Crystal	Symmetry	Case	Method	Remark	Result	observed
NaLaAg2Zn2	Cm	+0.8% uniaxial strain along [010]	GGA-PBE	-	calculated energy gap 0.00 eV	-
monoclinic indium germanate	-	+3% (001) biaxial strain	PET-OMat-S (machine-learned potential)	-	cell volume per atom 13.9 Å³/atom	unstrained In2Ge2O7 (C2/m): volume 12.54 Å³/atom (diffraction)
platinum palladium silicide Pt3PdSi4	Pm	uniaxial strain ∥ [100]: +0.75%	GGA-PBEsol	-	cell volume per atom 14.8 Å³/atom	-
TlGaTe2 (thallium gallium telluride)	I4/mcm	-	r²SCAN	-	softest optical mode frequency at q = 0 (negative if unstable) 14.94 cm-1	-
SnGe5	P3m1	at 3 GPa	GGA-PBE	-	a-axis lattice constant 4.115 Å; lattice parameter c 10.11 Å; mass density 5.399 g cm⁻³; mean nearest-neighbour distance 2.485 Å; smallest first-neighbour distance of germanium 2.452 Å; longest Ge bond length in the first coordination shell 2.637 Å	-
MnFeTe2	P-3m1	-	PET-OMat-S (machine-learned potential)	-	cell volume per atom 19.4 Å³/atom	-
ZrS2	I41/amd	-	LDA (VWN)	doubtful: it includes the strain energy of another functional's geometry	structural energy difference relative to the Fm-3m form -119.4 meV per atom	-
WTaC2	P4/mmm	on the lattice of NbTaC2	GGA-PBE	-	bulk modulus K 296 GPa	-
strontium magnesium rhenium selenide Sr2MgReSe6	Fm-3m	-	GGA-PBE	-	cell volume per atom 26.0 Å³/atom	-
Li2NbAsO6	R3	-	PBE0@PBE	-	calculated energy gap 5.36 eV	-
Al4PAs3	Pmm2	+3% (001) biaxial strain	GFN1-xTB (tight binding)	-	cell volume per atom 22.0 Å³/atom	-
magnesium cadmium selenide MgCdSe2	R3m	-	MACE-MPA-0 (machine-learned potential)	-	softest optical mode frequency at q = 0 (negative if unstable) 45.17 cm-1	-
hafnium zirconium titanium oxide HfZr2Ti2O10	R-3m	-	GGA-PBE	-	formation energy -3.14 eV/atom	-
BNO4	P21	P = 15 GPa	GGA-PBEsol	-	a-axis lattice constant 3.796 Å; b-axis length 6.710 Å; lattice parameter c 4.042 Å; mass density 3.261 g cm⁻³; mean nearest-neighbour distance 1.368 Å; mean distance d_avg of the 4 nearest atoms from the N site 1.358 Å	-
CsGaF4	I-4m2	-	GGA-PBE	-	formation energy -2.64 eV/atom	-
TiMoSSe3	P3m1	fixed WMoSSe3 cell	PBE+D3(BJ)	-	mean nearest-neighbour distance 2.484 Å; mean distance d_avg of the 6 nearest atoms from the Ti site 2.517 Å	-
yttrium scandium indium nitride Y3Sc2In3N8	Pm	uniaxial strain ∥ [010]: -1.5%	GGA-PBE	-	longest Sc bond length in the first coordination shell 2.199 Å; mean strain normal to the load axis 0.647 %	-
In2B4N5As	P3m1	-	MACE-MPA-0 (machine-learned potential)	doubtful: it includes the strain energy of another functional's geometry	formation energy -0.23 eV/atom	-
W-Co-Pt compound W5Co3Pt2	P4/mmm	shear strain of +4.5% between the [001] and [100] directions	PET-OMat-S (machine-learned potential)	-	strain energy Es 14.48 meV per atom; shear stress 7.282 GPa	-
1T-hafnium disulfide	P-3m1	shear strain of +1.12% between the [1-100] and [0001] directions	PBE+D3(BJ)	without LO-TO splitting	maximum zone-center phonon frequency (no LO-TO splitting) 333 cm-1	unstrained HfS2 (P-3m1): highest zone-centre phonon 338 cm⁻¹ (Raman at room temperature)
molybdenum tungsten sulfide MoWS4	C2/m	-1% (100) biaxial strain	PBE+D3(BJ)	-	cell volume per atom 17.1 Å³/atom	-
ZnHgSeTe	Pmm2	+3% (001) biaxial strain	GGA-PBEsol	-	cell volume per atom 28.7 Å³/atom	-
diamond cubic silicon	Fd-3m	-	HSE06	-	calculated direct gap Eg,dir 3.369 eV	smallest direct gap 3.48 eV
RuCo7	Amm2	-	SevenNet-l3i5 (machine-learned potential)	-	cell volume per atom 11.4 Å³/atom	-
Cu4ClI3	Cm	shear strain of +1.8% between the [001] and [010] directions	GGA-PBE	-	reciprocal of the direction-averaged inverse hole effective mass 0.591 m_e	-
CuO (cupric oxide)	P4/nmm	-	LDA	-	cell volume per atom 10.9 Å³/atom	CuO (C2/c): volume 10.13 Å³/atom (diffraction)
Fe2PAsSe6	Cm	-	rev-vdW-DF2	-	mass density 5.578 g cm⁻³; mean nearest-neighbour distance 2.325 Å; a-axis lattice constant 6.238 Å; b-axis length 10.81 Å; lattice parameter c 6.473 Å; lattice angle β of the conventional cell 109.5 degrees	-
Pt3TeSe5	P3m1	(0001) plane strained biaxially by +2.4%, remaining dimensions unchanged	LDA	-	density of electronic states g(E) within roughly 0.2 eV on either side of the Fermi level 0.355 states/eV per atom	-
double perovskite Ba2MgWO6	Fm-3m	+1.6% biaxial strain in the (001) plane	LDA (VWN)	-	calculated direct gap Eg,dir 2.877 eV	-
Ti-Ga-Al compound Ti2GaAl	Cmmm	-	PET-OMat-S (machine-learned potential)	-	softest optical mode frequency at q = 0 (negative if unstable) 128.7 cm-1	-
indium gallium phosphide InGa2P3	Cmc21	+2% [100] uniaxial strain, lateral dimensions fixed	PET-OMAD-S (machine-learned potential)	-	strain energy Es 3.330 meV per atom; uniaxial stress (+ tensile, − compressive) 2.410 GPa	-
Cd-Bi compound Cd3Bi2	Pn-3m	-	SevenNet-0 (machine-learned potential)	-	cell volume per atom 34.6 Å³/atom	-